Simulation summary

HSE06 hybrid DFT run on Ga2 O3 (P6₃/mmc, #194) finished: calculated smallest valence-to-conduction band gap at the same k-point = 3.937 eV, Voigt–Reuss–Hill shear modulus = 85.64 GPa, E_VRH = 227.0 GPa, c11 = 345.9 GPa, c12 = 233.7 GPa, c13 = 115.0 GPa [experiment: Ga2 O3 (β, C2/m): smallest direct gap 4.9 eV (ARPES), shear modulus 88 GPa (single crystal), Young's modulus 228 GPa (single crystal)]
MS-PBEl run on RhCo5Ni4 (P3m1), -0.75% biaxial strain in the (0001) plane finished: magnetic moment = 1.22 μB per atom
r2SCAN meta-GGA run on Re1 Te2 (P6₃/mmc, #194) (remark: doubtful: it includes the strain energy of another functional's geometry) finished: ΔH_f = 0.15 eV atom⁻¹
EAM (force field) run on TiNiPb (F-43m), on the lattice of TiPtPb finished: c11 = 84.82 GPa, c12 = 48.92 GPa, c44 = -0.12 GPa
r2SCAN meta-GGA run on C₁₃H₁₁Br₂N₂Sb (Cm, #8), under biaxial strain of -1% in the (001) plane finished: lattice parameter a = 7.933 Å, unit-cell parameter b = 16.42 Å, c-axis lattice parameter = 5.825 Å, density = 2.106 g cm⁻³, mean nearest-neighbour (NN) spacing = 1.292 Å, distance from nitrogen to the closest atom in its first coordination shell = 1.327 Å [experiment: C13H11Br2N2Sb (Cm): a = 7.781, b = 16.546, c = 5.573 Å (single crystal, 120 K, single-crystal X-ray diffraction, on the paper's own axes)]
r2SCAN meta-GGA run on Fe1 Ge1 Mn1 (P6₃/mmc, #194) finished: electronic density of states near the Fermi level (within about 0.2 eV) = 0.903 states/eV per atom, spin polarisation in the vicinity of the Fermi level = -61.57 %, maximum local spin moment = 3.579 μ_B
PET-MAD-S 1.6+D3(BJ) (machine-learned potential) run on C₃H₅Br₅NNb (Pna2₁, #33) finished: average volume per atom = 19.7 Å³ per atom
MACE-MPA-0 (machine-learned potential) run on Ga1 S4 V2 (Fd3̄m, #227) (remark: not the ground state) finished: K_0 = 82 GPa
MACE-MPA-0 (machine-learned potential) run on Ag3 Ba1 O6 Pb2 (C2/m, #12) finished: ΔH_f = -0.97 eV atom⁻¹
DFT (PBEsol) run on cubic ScPb₂TaO₆, at 12 GPa finished: m_e* = 0.25 mₑ
PBEsol+SOC run on Al2 Co8 Mo1 W1 (P3m1, #156) finished: electronic density of states near the Fermi level (within about 0.4 eV) = 1.377 states/eV per atom, maximum local spin moment = 0.515 μ_B, maximum absolute m_orb over all atomic sites = 0.021 μ_B
DFT (PBEsol) run on Br6 Cs2 Te1 (Fm3̄m, #225), lattice parameters set to Cs₂TeI₆ values finished: calculated smallest valence-to-conduction band gap at the same k-point = 2.468 eV
r2SCAN+SOC run on La4ZnAg5 (Amm2) finished: electronic density of states near the Fermi level (within about 0.2 eV) = 0.759 states/eV per atom
LMBJ run on Ge1 Mg1 O3 (P2₁/m, #11), ε_[010] = +1.5%, uniaxial (remark: doubtful) finished: hole conductivity effective mass (directional harmonic mean) = 4.243 mₑ
DFT-LDA run on S6 Se2 V1 W3 (P3m1, #156), at 4 GPa finished: electronic density of states near the Fermi level (within about 0.4 eV) = 0.208 states/eV per atom, spin polarisation in the vicinity of the Fermi level = -4.09 %, maximum local spin moment = 0.346 μ_B
DFT (PBEsol) run on TlPbI2Br (Pmmm), at 1 GPa finished: hole conductivity effective mass (directional harmonic mean) = 0.269 mₑ